{"compound": "monoclinic Hf1 Mo1 S8 Sn2", "space_group": "C2/m, monoclinic", "system": "+0.75% biaxial strain in the (010) plane", "method": "r2SCAN meta-GGA", "volume per atom [Å^3/atom]": 23.4}
{"compound": "monoclinic Al3 As2 Ga1 Ge1 Se1", "space_group": "Cm, monoclinic", "method": "r2SCAN meta-GGA", "average electron effective mass [mₑ]": 0.35}
{"compound": "rock-salt aluminum nitride", "system": "+2.4% biaxial strain in the (001) plane", "expt.": "unstrained AlN (P63mc): volume = 10.43 Å³/atom (diffraction)", "method": "DFT (PBEsol)", "volume per atom [Å^3/atom]": 8.5}
{"compound": "WC-type niobium nitride", "space_group": "P-6m2, hexagonal", "system": "-2% uniaxial strain along [11-20]", "expt.": "unstrained NbN (P-6m2): volume = 10.44 Å³/atom (diffraction)", "method": "r2SCAN meta-GGA", "volume per atom [Å^3/atom]": 10.7}
{"compound": "Ga3AlSb2P2", "space_group": "Cmm2", "method": "DFT (PBEsol)", "remark": "doubtful: the gap is so narrow that the bands may be inverted", "harmonic average of the effective mass of holes over crystal directions [mₑ]": 0.114}
{"compound": "Fr2SbIBr4", "space_group": "I4mm", "method": "MS0", "volume per atom [Å^3/atom]": 45.9}
{"compound": "trigonal Pb1 Si1 Sn1", "space_group": "P3m1, trigonal", "method": "DFT-LDA", "B_0 [GPa]": 51}
{"compound": "orthorhombic Al1 Sn1 Ta1", "space_group": "Imma, orthorhombic", "method": "HSE06 hybrid DFT", "remark": "doubtful: the cell and its end members may not have kept one structure", "alloy formation enthalpy from the I4/mcm parent compounds TaSn2 and TaAl2 [meV atom⁻¹]": 26.70}